First-principles data

formula	symmetry	system	functional	remark	result	lab value
Pb6CdSe7	I4/mmm	-	mBEEF	-	E_form -0.52 eV per atom	-
Si3GeO8	P1	-	MACE-MPA-0+D3(BJ) (machine-learned potential)	-	E_form -2.68 eV per atom	-
Ba2CuSi	R3m	on the lattice of Ba2PtSi	r²SCAN	-	average distance from each atom to its closest neighbor 2.918 Å; ⟨dNN⟩ (Cu site, 3-fold coordination) 2.519 Å	-
ScSbSe3	P21/m	+2% uniaxial strain along [100]	rVV10	-	cell volume per atom 27.4 Å³ per atom	-
CsH2I	Pmmn	+2.4% biaxial strain in the (001) plane	HSE	-	calculated direct gap Eg,dir 5.509 eV	-
In2GaAlSb4	I-4	-	DFT-LDA	-	elastic stiffness coefficient c33 76.19 GPa; elastic stiffness coefficient c44 35.43 GPa; polycrystalline Poisson's ratio ν (Hill average) 0.271; empirical-model Hv 4.181 GPa; isotropic aggregate VP 4.005 km/s; transverse elastic wave velocity in the polycrystal 2.245 km/s	-
InGa6P7	Imm2	+2.4% biaxial strain in the (001) plane	MACE-MPA-0 (machine-learned potential)	-	cell volume per atom 22.2 Å³ per atom	-
Y2NiGa	P4/mmm	-	GGA-PBEsol	-	crystal density 6.263 g/cc; average distance from each atom to its closest neighbor 2.942 Å; lattice parameter a 3.403 Å; unit cell dimension c 7.013 Å; ⟨dNN⟩ (Ga site, 14-fold coordination) 3.218 Å	-
CaYB2O6	R-3	-	HISS	-	bulk modulus B 103 GPa	-
BaHfAs2O8	C2/m	-	SevenNet-0+D3(BJ) (machine-learned potential)	-	softest optical mode frequency at q = 0 (negative if unstable) 20.57 1/cm	-
CaSrF2	R-3m	-	HSE	-	softest optical mode frequency at q = 0 (negative if unstable) 90.75 1/cm	-
CrIr5	Cmmm	-	HSE	-	cell volume per atom 13.9 Å³ per atom	-
RbCu2AgTeSe	Cm	-	r²SCAN	-	cell volume per atom 30.9 Å³ per atom	-
cubic stannic oxide	Pa-3	+1% uniaxial strain along [111], other dimensions held	PET-MAD-S 1.6 (machine-learned potential)	without LO-TO splitting	top zone-centre optical mode 653 1/cm	unstrained SnO2 (rutile, P42/mnm): highest zone-centre phonon 779.5 cm⁻¹ (powder, 80 K, Raman spectroscopy)
ZrTi2PtO	I4/mcm	-	GGA-PBEsol	-	electrical resistivity at 300 K 62.5 uOhm cm	-
SrSnTe2	R-3m	-	WC	-	average electron effective mass 0.19 mₑ	-
LaScO3 (lanthanum scandate)	P-6m2	-	HSE	-	calculated direct gap Eg,dir 3.380 eV; hole effective mass (harmonic mean over directions) 1.485 mₑ	LaScO3 (Pnma): band gap 6.0 eV (onset of optical conductivity)
RbLi2CuSe2	I4mm	-	r²SCAN	-	calculated direct gap Eg,dir 3.084 eV	-
MgPb3Sn2Se6	P3m1	+3.6% shear strain between [11-20] and [1-100]	r²SCAN	doubtful: the gap is so narrow that the bands may be crossed or inverted	calculated direct gap Eg,dir 0.279 eV	-
NaCsSeO4	I-4	-	HSE	-	cell volume per atom 23.6 Å³ per atom	-
Mg2ScSn	P4/mmm	+2.4% biaxial strain in the (001) plane	WC	-	softest optical mode frequency at q = 0 (negative if unstable) 141.8 1/cm	-
TiNb2Mo2N5	P3m1	-	r²SCAN	-	cell volume per atom 10.3 Å³ per atom	-
CdPtSn	F-43m	-	PET-MAD-S 1.6 (machine-learned potential)	-	softest optical mode frequency at q = 0 (negative if unstable) 126.1 1/cm	-
HfTa2Nb2	C2/m	-	PET-OMAD-S (machine-learned potential)	-	bulk modulus B 144 GPa	-